Computed values

compound; symmetry; case; lab value; method; remark; result
SrGeF6; R-3m; -; -; hybrid DFT (HSE06); -; volume 12.7 Å³ per atom
Pd5Cl14; C2/m; -; -; DFT (r2SCAN); -; formation energy -0.56 eV per atom
LaTiNbO6; P312; -; -; DFT (r2SCAN); -; "shear modulus 56 GPa; Young's modulus 148 GPa"
Sr4CoO5; Cmcm; -; -; DFT (r2SCAN); -; "largest atomic moment 0.86 μB; magnetisation 0.00 T; lead of parallel spins over the best other order -184.5 meV per magnetic atom"
Ag2MnGaTe4; I-4; -; -; DFT (r2SCAN); -; magnetic moment 0.50 μB per atom
HgV2O6; C2/m; -; -; hybrid DFT (HSE06); -; computed least direct gap 3.97 eV
Li2MnI6; R-3; -; -; r2SCAN+rVV10; -; "density 4.85 g/cm³; energy above competing phases 46 meV/atom; cohesive energy 2.55 eV/atom"
Li5Mn4O10; C2; -; -; r2SCAN+U; the magnetic order is undecided; "largest atomic moment 3.23 μB; magnetisation 0.07 T; lead of parallel spins over the best other order -2 meV per magnetic atom"
B2 LaZn; -; -; volume 26.37 Å³/atom (diffraction); DFT (r2SCAN); -; volume 26.4 Å³ per atom
Hg5Al2I2Cl6; P-1; -; -; hybrid DFT (HSE06); -; computed least direct gap 1.72 eV
Ni4As3P5; R3; -; -; DFT (r2SCAN); -; magnetic moment 0.00 μB per atom
LiMg3MnTe5; C2221; -; -; DFT-PBE; -; volume 32.9 Å³ per atom
ZnMn2O3; P-3m1; -; -; hybrid DFT (HSE06); -; "computed least direct gap 2.50 eV; density 5.89 g/cm³"
Ba3GeSi2O9; Cm; -; -; DFT (r2SCAN); -; volume 17.4 Å³ per atom
YCoB4; Imma; -; -; DFT (r2SCAN); -; "largest atomic moment 0.78 μB; magnetisation 0.16 T; size of the spin polarisation at Fermi level 34 %; lead of parallel spins over the best other order 15 meV per magnetic atom"
SrPdSb; Pnma; -; -; DFT (r2SCAN); -; computed band gap 0.00 eV
KCu2AuF8; C2/m; bands: r2scan; -; constrained RPA (on r2SCAN's bands without spin); -; "repulsion U in the frontier d bands by constrained RPA 3.5 eV; ratio U/W of the frontier d bands by constrained RPA 2.42; ratio of the cost of moving an electron between two ions to its orbitals' spread by hopping 2.29"
U3PtP3; R3m; -; -; DFT (r2SCAN); -; "largest atomic moment 2.28 μB; magnetisation 0.60 T; size of the spin polarisation at Fermi level 56 %; lead of parallel spins over the best other order 27 meV per magnetic atom"
AsF3; Pna21; -; -; r2SCAN+D4; -; computed band gap 5.81 eV
2H-MoTe2; P63/mmc; -; density 7.7 g/cm³; rev-vdW-DF2; -; "density 7.66 g/cm³; energy above competing phases -77 meV/atom"
NaMgAs; Pnma; -; -; DD-RSH-CAM with spin-orbit coupling; -; computed excess of the least direct gap over the band gap by DD-RSH-CAM 0.00 eV
CaVSbO6; P3; -; -; DFT (r2SCAN); -; "density 4.52 g/cm³; energy above competing phases 88 meV/atom; cohesive energy 5.28 eV/atom"
RbPdCrF6; P4/nmm; -; -; r2SCAN+U; -; density 4.30 g/cm³
BeCo(SeO3)2; C2; -; -; r2SCAN+U; -; "largest atomic moment 2.56 μB; magnetisation 0.00 T; lead of parallel spins over the best other order -8.4 meV per magnetic atom"